Computed values

revPBE gives CuSn4 [Ccce] a theoretical band-gap energy of 0.00 eV.
Experimentally, bulk Zn2CaSb2 (P-3m1) has a band gap of 0.26 eV (polycrystal, thermal gap from the Seebeck maximum). PBE predicts that the (11-20) Zn₂CaSb₂ surface [P-3m1, #164] (thickness t = 6.7 Å) has a theoretical band-gap energy of 0.53 eV.
HSE06@PBE predicts that AlInAg₂Se₄ [I-4, #82] has a theoretical band-gap energy of 1.47 eV.
HSE06@PBE predicts that the (100) surface of In2GaP3 [I-4m2] (8.1 Å film) has a theoretical band-gap energy of 1.85 eV.